First-principles data

At the WC level, CaCl2H4O2 (C2/m) shows an atomic volume of 16.5 A^3/atom. Experimentally, CaCl2H4O2 (Pbcn) has a volume of 14.76 Å³/atom (diffraction).
According to DFT (r2SCAN), GeO8SrV2 (C2/m) has an atomic volume of 13.8 A^3/atom.